Computed values

MoPt2-type VPt2 [Immm] by DFT (PBEsol) -> length of lattice vector a 2.708 Å, unit cell dimension b 3.781 Å, unit cell dimension c 8.301 Å, crystallographic density D$_x$ 17.24 g/cc, average nearest-neighbor distance 2.673 Å; vs expt.: a = 2.724, b = 8.302 Å (X-ray powder diffraction, on the paper's own axes)
gamma-MoC [P$\bar{6}$m2] by DFT (PBEsol) -> length of lattice vector a 2.891 Å, unit cell dimension c 2.806 Å, crystallographic density D$_x$ 8.827 g/cc, average nearest-neighbor distance 2.180 Å, min. C–1NN distance 2.180 Å, longest C bond length in the first coordination shell 2.180 Å; vs expt.: a = 2.901, c = 2.786 Å (hexagonal, diffraction database reference), density = 8.774 g/cm³ (WC type, 298 K, theoretical, from lattice constants)